{"compound": "trigonal AsPSe₃", "space_group": "No. 143", "method": "r²SCAN", "ΔEf [eV/atom]": -0.02}
{"compound": "orthorhombic Li₂BaPb", "space_group": "No. 59", "method": "r²SCAN", "ΔEf [eV/atom]": -0.53}
{"compound": "tetragonal Y₃Au₂", "space_group": "No. 127", "method": "r²SCAN", "ΔEf [eV/atom]": -0.76}
{"compound": "Ra2Pt", "space_group": "Fd-3m", "method": "r²SCAN", "ΔEf [eV/atom]": -0.64}
{"compound": "orthorhombic CsZnInTe₃", "space_group": "No. 38", "method": "r²SCAN", "ΔEf [eV/atom]": -0.78}
{"compound": "monoclinic BeH (beryllium monohydride)", "space_group": "No. 12", "method": "r²SCAN", "ΔEf [eV/atom]": 0.13}
{"compound": "hexagonal YH₃ (yttrium trihydride)", "space_group": "No. 194", "method": "r²SCAN", "ΔEf [eV/atom]": -0.70, "experiment": "YH3 (hexagonal, P-3c1): formation enthalpy = -265.7 kJ/mol, or -0.6884 eV/atom (298 K)"}
{"compound": "KSnBr3", "space_group": "Cmcm", "method": "r2SCAN+rVV10", "ΔEf [eV/atom]": -1.30}
{"compound": "orthorhombic SrAgH", "space_group": "No. 63", "method": "r²SCAN", "ΔEf [eV/atom]": -0.36}
{"compound": "tetragonal Ni₃Sb", "space_group": "No. 139", "method": "r²SCAN", "ΔEf [eV/atom]": -0.09, "experiment": "Ni3Sb (δ, Pmmn): formation enthalpy = -75.3 kJ/mol"}
{"compound": "Cu3SbS4", "space_group": "P-43m", "method": "HSE06", "ΔEf [eV/atom]": -0.10, "experiment": "Cu3SbS4 (I-42m): formation enthalpy = -248 kJ/mol (powder, 298 K, EMF)"}
{"compound": "rhombohedral Mg₂Ti₃CN₄", "space_group": "No. 166", "method": "r²SCAN", "ΔEf [eV/atom]": -1.43}
{"compound": "enargite Cu₃AsS₄", "method": "r²SCAN", "ΔEf [eV/atom]": -0.28, "experiment": "formation enthalpy = -172.2 kJ/mol (powder, 298 K, EMF)"}
{"compound": "monoclinic GePoO₄", "space_group": "No. 13", "method": "r²SCAN", "ΔEf [eV/atom]": -1.38}
{"compound": "orthorhombic Cd₄AsSe₂Cl", "space_group": "No. 31", "method": "r²SCAN", "ΔEf [eV/atom]": -0.67}
{"compound": "tetragonal LuPtAu", "space_group": "No. 107", "method": "PBEsol", "ΔEf [eV/atom]": -0.92}
{"compound": "rhombohedral KPt₂S₃", "space_group": "No. 166", "method": "r2SCAN+rVV10", "ΔEf [eV/atom]": -0.78}
{"compound": "rhombohedral LiAgSn₂Te₃", "space_group": "No. 160", "method": "r2SCAN+rVV10", "ΔEf [eV/atom]": -0.40}
{"compound": "tetragonal BaAu₂Sb₂", "space_group": "No. 139", "method": "r²SCAN", "ΔEf [eV/atom]": -0.58}
{"compound": "NbWNO7", "space_group": "Imm2", "method": "r²SCAN", "ΔEf [eV/atom]": -1.82}
{"compound": "Ca2(CN2)F2", "space_group": "C2/m", "method": "HSE06", "ΔEf [eV/atom]": -2.20}
{"compound": "orthorhombic BaAc₂PtO₅", "space_group": "No. 62", "method": "r²SCAN", "ΔEf [eV/atom]": -2.80}
{"compound": "cubic LiNi₃H₄", "space_group": "No. 221", "method": "PBE", "ΔEf [eV/atom]": -0.15}
{"compound": "tetragonal KAlPo₂", "space_group": "No. 140", "method": "r2SCAN+rVV10", "ΔEf [eV/atom]": -0.72}